DFT results

* CuAu-I-type GaAs$_{0.5}$Sb$_{0.5}$, +4.5% [001] uniaxial strain: LDA volume 25.4 Å³ per atom
* CuAu-ordered GaP$_{0.5}$As$_{0.5}$: SevenNet-l3i5+D3(BJ) (machine-learned potential) volume 21.3 Å³ per atom
* MgCaZn2O4 [P-42m]: SevenNet-0 (machine-learned potential) volume 13.7 Å³ per atom
* Sr2NbTiO6 [P4/mmm], +1.6% uniaxial strain along [001]: PBE volume 13.0 Å³ per atom
* CNZr$_{3}$ [R$\bar{3}$], -0.8% [0001] uniaxial strain: PBEsol volume 14.5 Å³ per atom
* NbO$_{4}$Y [P2$_{1}$]: MACE-MPA-0 (machine-learned potential) volume 12.5 Å³ per atom [experiment: NbO4Y (C2/c): volume = 12.36 Å³/atom (diffraction)]
* MoS$_{2}$Se$_{2}$Ti [P3m1], -1.5% [1$\bar{1}$00] uniaxial strain: PBE+D3(BJ) volume 18.8 Å³ per atom
* Cu6MnV2F18 [P-3m1]: PBE+U volume 13.0 Å³ per atom
* BN$_{6}$Sc$_{5}$ [P3m1]: PBE volume 13.3 Å³ per atom
* Mn$_{3}$PtRu$_{2}$Sb$_{3}$ [P3m1]: PET-OMat-S (machine-learned potential) volume 19.1 Å³ per atom
* O$_{4}$TaY [P$\bar{4}$m2], pressure: 2.5 GPa: SevenNet-l3i5 (machine-learned potential) volume 11.4 Å³ per atom [experiment: O4TaY (P2/c) at ambient pressure: volume = 12.22 Å³/atom (diffraction)]
* Ti2Sn3O10 [P42/mnm]: rigid-ion Morse (force field) volume 11.3 Å³ per atom
* ordered Ge$_{0.125}$Si$_{0.875}$ [P$\bar{4}$m2], -3% biaxial strain parallel to (001): LDA volume 19.5 Å³ per atom
* F$_{4}$LiV [I4$_{1}$md]: SevenNet-l3i5 (machine-learned potential) volume 11.5 Å³ per atom
* Co2CTe [Pmn21]: PBE volume 13.5 Å³ per atom
* BNb$_{2}$O [R$\bar{3}$m]: MACE-MPA-0 (machine-learned potential) volume 11.8 Å³ per atom